Calculated properties

Crystal	Space group	Case	experiment	Functional	Remark	Result
orthorhombic TlBiO3	Pbcm, no. 57	-	-	r2SCAN	-	volume 17.8 Å³ per atom
monoclinic Al4SbPAs2	Pm, no. 6	uniaxial strain ε = -0.75% along [001]	-	PET-MAD-S 1.6 (machine-learned potential)	-	lowest optical phonon at the zone centre (negative if imaginary) 59.08 cm⁻¹
monoclinic InS	C2/m, no. 12	1.5 GPa	InS (Pnnm) at ambient pressure: volume 23.29 Å³/atom (diffraction)	LDA	-	volume 20.8 Å³ per atom
VPtSe2Te2	P3m1	on the lattice of TaPtSe2Te2	-	rev-vdW-DF2	-	density of states within about 0.2 eV of the Fermi level 0.550 states/eV per atom; spin polarisation near the Fermi level 63.07 %; largest spin moment on one atom 1.396 μB
tetragonal CeAgCuGe2	I-4m2, no. 119	+0.5% isotropic strain within the (001) plane	-	PET-OMat-S (machine-learned potential)	-	volume 19.3 Å³ per atom
orthorhombic SrHfO3	Imma, no. 74	+3% isotropic strain within the (001) plane	-	PBEsol	-	mean electron mass 0.57 electron masses
tetragonal SnPb2Ge3	I-4m2, no. 119	-	-	WC	doubtful: it includes the strain energy of another functional's geometry	energy of formation 0.20 eV per atom
trigonal LaMn2SbBi	P3m1, no. 156	-	-	MACE-MPA-0 (machine-learned potential)	-	elastic constant C44 14.20 GPa
TaTi2RuO8	Pmmm	-	-	PBEsol	-	energy of formation -2.54 eV per atom
monoclinic CuInBr4	P2/m, no. 10	-	-	PET-OMAD-S+D3(BJ) (machine-learned potential)	-	lowest optical phonon at the zone centre (negative if imaginary) 19.25 cm⁻¹
WSSe	-	sheet, in-plane strain: -2%, biaxial	-	GFN1-xTB (tight binding)	-	energy relative to the unstrained cell 10.33 meV/atom; mean in-plane stress, positive in tension -2.836 N/m
WMoN2	P3m1	+2.25% uniaxial strain along [0001]	-	PBEsol	without LO-TO splitting	top optical phonon 703 cm⁻¹